Simulation summary

formula; space group; system; method; remark; result; experiment
tetragonal Al5Sc4Mg; P4/mmm; -; DFT-LDA; -; electronic density of states near the Fermi level (within about 0.2 eV) 0.594 states/eV per atom; -
orthorhombic ordered Hf0.5Ti0.5S2; Imma; -; HSE06 hybrid DFT; doubtful: it includes the strain energy of another functional's geometry; energy of mixing ΔE_mix (reference states: TiS2 and HfS2, both in space group Fd-3m) 8.455 meV atom⁻¹; -
RbTmO2; R-3m; -; mBEEF; -; magnetization M 0.5 μB/atom; -
monoclinic ZnMg11Ba; C2/m; neutral Mg_i, supercell of 52 atoms; HSE06 hybrid DFT; -; electronic density of states near the Fermi level (within about 0.4 eV) 0.367 states/eV per atom; -
fluorite-type Sn2Pt; -; (3 1 1) surface, d_slab = 3.9 Å; HSE06 hybrid DFT; doubtful: it includes the strain energy of another functional's geometry; surface energy 0.9 J/m2; -
orthorhombic Ag2BaTe2; Pnma; (0 1 0) surface, d_slab = 9.2 Å; DFT-LDA; -; valence band maximum below the vacuum level 4.5 eV; -
trigonal InCu2LaO4; P-3m1; (11-20) surface, d_slab = 5.4 Å; HSE12s+SOC; -; calculated direct band gap 1.886 eV; -
tetragonal Al5CuNi3Co; P4mm; neutral V_Ni (site 2 of 3), supercell of 40 atoms; r2SCAN+rVV10; -; "electronic density of states near the Fermi level (within about 0.4 eV) 0.343 states/eV per atom; electron spin polarization in an energy window around EF 1.71 %; total spin magnetic moment of the cell 2.876 μB; largest on-site spin moment 0.861 μB"; -
tetragonal Ga2Fe12SiGe; I4/mmm; -; MACE-MPA-0 (machine-learned potential); -; average volume per atom 12 Å^3/atom; -
monoclinic NbVO4; C2/c; (0 1 0) surface, d_slab = 10.0 Å; HSE06 hybrid DFT; -; "average nearest-neighbor distance 1.895 Å; separation of the film's two opposite outermost atomic planes 9.770 Å; shortest interatomic distance d_min 1.834 Å"; -
hexagonal InYO3; P63cm; -; DD-RSH-CAM; -; "calculated largest Eg near the Fermi energy 4.759 eV; calculated HOMO-LUMO energy gap ΔEHL 4.759 eV"; band gap 3.8 eV (powder, diffuse reflectance edge)
Y5Ni2Sn; Fmmm; neutral Y vacancy (14-fold site), 32-atom cell; r2SCAN meta-GGA; -; "mean radial shift ⟨Δr⟩ of the defect's first neighbours (negative if inward) -0.046 Å; largest displacement magnitude among host-lattice atoms 0.207 Å"; -
tetragonal MoTa8; I4/mmm; (1 1 0) surface, d_slab = 13.9 Å; HSE06 hybrid DFT; -; electronic density of states near the Fermi level (within about 0.2 eV) 1.021 states/eV per atom; -
cubic Fe4LaSr3O12; Im-3m; neutral V_O, relative to the pure elements, supercell of 40 atoms; HSE06 hybrid DFT; doubtful: it includes the strain energy of another functional's geometry; defect formation enthalpy ΔHf 0.5 eV; -
orthorhombic GaB3P4; Amm2; -; PET-MAD-S 1.6 (machine-learned potential); -; bulk elastic modulus 129 GPa; -
trigonal In4Ca3Ge2; P31m; -; HSE12; -; electronic density of states near the Fermi level (within about 0.4 eV) 0.295 states/eV per atom; -